First-principles data

Within HSE06 hybrid DFT, SnGe11Si2 (space group R3m, #160) (at 2 GPa) is found to have a computed E_gap of 0.5 eV. YRu3AlSn (space group P6_3/mmc, #194) (+3.6% biaxial strain in the (0001) plane, other dimensions held) was studied in HSE06 hybrid DFT, where its computed E_gap equals 0.0 eV. Within HSE06 hybrid DFT, Ir7Hg (space group Fm-3m, #225) is found to have a computed E_gap of 0.0 eV. Within rVV10, Hf2TaTe6 (space group C2/m, #12) is found to have a computed E_gap of 0.0 eV. SiSn (space group P3m1, #156) was studied in GW (G₀W₀@r2SCAN), where its computed E_gap equals 0.9 eV. Within TM, Cu4N (space group Pm-3m, #221) (on the lattice of Co4N) is found to have a computed E_gap of 0.0 eV. In5N3As2 (space group R3m, #160) was studied in HSE06 hybrid DFT, where its computed E_gap equals 0.0 eV. Experimentally, ZnS (sphalerite, F-43m) has a band gap of 3.7 eV (0 K). Within DD-RSH-CAM, ZnS (space group I4/m) is found to have a computed E_gap of 4.1 eV. Within TPSS, BaAl2ZrO6 (space group R32, #155) is found to have a computed E_gap of 3.2 eV. SrCo2O3 (space group Cmmm) was studied in BEEF-vdW, where its computed E_gap equals 0.0 eV. Within DFT (PBEsol), Pd4Si (space group P4/nmm, #129) (+3.6% shear strain between [100] and [001]) is found to have a computed E_gap of 0.0 eV. Within HSE06 hybrid DFT, AgScF4 (space group P4/mmm, #123) is found to have a computed E_gap of 4.6 eV. Zn8SeTe7 (space group Pmm2, #25) was studied in HISS, where its computed E_gap equals 2.3 eV. Experimentally, unstrained CuCNS (P63mc) has a band gap of 3.6 eV. CuCNS (space group P6_3mc, #186) (-4.5% uniaxial strain along [11-20]) was studied in HSE06 hybrid DFT, where its computed E_gap equals 3.4 eV. MgCr2Cl6 (space group C2/m, #12) was studied in r2SCAN meta-GGA, where its computed E_gap equals 0.5 eV. Within DFT (PBEsol), NpN2 (space group Fm-3m, #225) is found to have a computed E_gap of 0.0 eV.